DFT results

| Crystal | Symmetry | Case | Functional | Result | lab value |
|---|---|---|---|---|---|
| CaIn2 | Imma | - | r2SCAN | volume 27 Å³ per atom | - |
| FeGaO3 (gallium ferrite) | P6_3/mmc | - | r2SCAN+U | maximum atomic magnetic moment μ_max 3.70 Bohr magnetons; magnetization 0.00 T; energy advantage of parallel spin alignment over the best alternative arrangement -289 meV per magnetic atom | FeGaO3 (Pc2_1n, Pna21): ordered moment 4.5 μB (for Fe, Fe2 site); FeGaO3 (orthorhombic Pc2_1n, Pna21): saturation moment per atom 0.09 μB (ceramic, 5 K, vibrating sample magnetometry) |
| TaV3Ru4 | Im-3m | double counting: fixed, bands: r2scan, kelvin: 600 | r2SCAN+DMFT at 600 K with a fixed double counting, paramagnetic | DMFT gap in the paramagnetic phase 0.0 eV; mass enhancement m*/m from DFT+DMFT 1.40; γ_DMFT per f.u. 39.1 mJ/(mol K²); largest persistent on-site moment along one axis in the paramagnetic DMFT solution 0.58 Bohr magnetons; max. local √⟨m_z²⟩ (DMFT) 1.91 Bohr magnetons | - |
| HfAl | P4/mmm | - | the learned potential PET-MAD, at its own relaxed structure and not DFT's | V_0 (MLIP-relaxed structure) 18.42 Å³ per atom; formation energy from a machine learning potential at its own optimized geometries -0.419 eV atom⁻¹; ΔE_MLIP vs. competing phases (all phases MLIP-relaxed) 54 meV per atom | HfAl (Cmcm): formation enthalpy -79.79 kJ/mol (direct synthesis calorimetry) |
| ZnNi4O5 | C2/m | - | r2SCAN+U | B_0 209 GPa | - |
| Cs6O(NO3)(N3)3 | R-3c | - | r2SCAN+rVV10 | magnetic moment 0.0 μ_B/atom | - |
| Sc4ZrN2 | R3m | - | r2SCAN | volumetric mass density 4.14 g/cm3; formation energy ΔE_cp relative to the most competing phases 60 meV per atom; cohesion energy 5.68 eV atom⁻¹; electronic DOS g(E_F) 0.35 per eV per atom | - |
| SrZr(BO3)2 | R-3c | - | DD-r2SCANH with spin-orbit coupling | offset of the lowest direct gap above the band gap computed with DD-r²SCANH 0.00 eV | - |
| Ti3SiO | Cmcm | - | r2SCAN | G-modulus 101 GPa; Young's modulus E 256 GPa | - |
| BaSiO3 | P212121 | - | HSE06 | calculated band gap E_g 6.4 eV | - |
| Ag3AlP2 | P1 | - | r2SCAN+rVV10 | ΔE_f -0.2 eV atom⁻¹ | - |
| Fe5Ir7 | Cmmm | - | r2SCAN | E(lowest collinear) − E(spin spiral) 0.0 meV per magnetic atom; deviation from collinearity of the nearest mutually rotated spins in the spin spiral 0.00 °; spin rotation per unit length along the spiral propagation direction 0 ° per nm | - |